Experimentally, W (Im-3m) has a shear modulus of 150 GPa (approximate), a Young's modulus of 415 GPa (polycrystal, annealed, 99.5 wt% W), a C11 of 501 GPa (bcc, single crystal, 298 K) and a C12 of 198 GPa (bcc). We ran PBEsol on bcc tungsten and found that its N(E) within ~0.2 eV of E$_{F}$ is 0.454 states/eV per atom, its Fermi velocity averaged over the Fermi surface is 8.376 10⁵ m/s, its isotropic shear modulus μ (Hill approximation) is 157.1 GPa, its Hill Young's modulus E$_{H}$ is 407.7 GPa, its elastic constant C$_{11}$ is 568.1 GPa and its elastic constant C$_{12}$ is 219.1 GPa.

When tetragonal InNaO [P4/mmm, No. 123] is calculated with LDA, the N(E) within ~0.2 eV of E$_{F}$ is 0.211 states/eV per atom and the Fermi velocity averaged over the Fermi surface is 5.740 10⁵ m/s.

Experiment gives unstrained CaMnBi2 (P4/nmm) an ordered moment of 3.68 μB (single crystal, for Mn, 50 K, single-crystal neutron diffraction). When CaMnBi2 [P4/nmm] (+3.6% biaxial strain in the (100) plane) is calculated with LDA, the N(E) within ~0.2 eV of E$_{F}$ is 0.299 states/eV per atom and the max. atomic spin moment m$_{s}$ is 4.189 μ_B.

When monoclinic NbW$_{2}$Mo [P2/m, No. 10] (+1% biaxial strain in the (001) plane) is calculated with PBEsol, the N(E) within ~0.2 eV of E$_{F}$ is 0.427 states/eV per atom, the Fermi velocity averaged over the Fermi surface is 7.627 10⁵ m/s, the E$_{strain}$ is 4.226 meV per atom and the direction-averaged in-plane stress σ$_{ip}$ (positive for tension) is 4.361 GPa.